Simulation summary

gamma-Ca2SiO4 in Pnma / derived from a search for surface states (r²SCAN) / bulk bandgap retention at the surface with a semilocal functional: 76 %
PbTa3S6 in P6_3/mcm, hexagonal / r²SCAN / shear modulus: 45 GPa / modulus of elasticity: 112 GPa
Mg2PtCu3 in R-3m, rhombohedral, (10-11) slab / r²SCAN / work function Φ: 3.59 eV
PbSc2O2 in I4/mmm, tetragonal, (101) slab / r²SCAN / surface energy γ: 0.90 J m⁻²
In7V8WO32 in C2/m, monoclinic / HSEsol / crystal density: 5.01 g/cc / energy above the convex hull of competing phases: 63 meV per atom
GeSi2As3 in C2/m, monoclinic, pH: 7 / a Pourbaix diagram (r²SCAN+D4, with tabulated energies of ions and oxides) / thermodynamic driving force for aqueous decomposition at pH 7 and a potential of 1.23 V: 6.36 eV atom⁻¹ / fraction of non-O, non-H atoms dissolved or released as gas at pH 7 and 1.23 V: 100 % / V(O-containing solid products)/V(parent) at pH 7, E = 1.23 V: 0.0
Pb2TeS in R-3m / r²SCAN+rVV10 / B0: 52 GPa
CsAsSe2 in P21/c / r²SCAN / ε∞ (r2SCAN): 5.45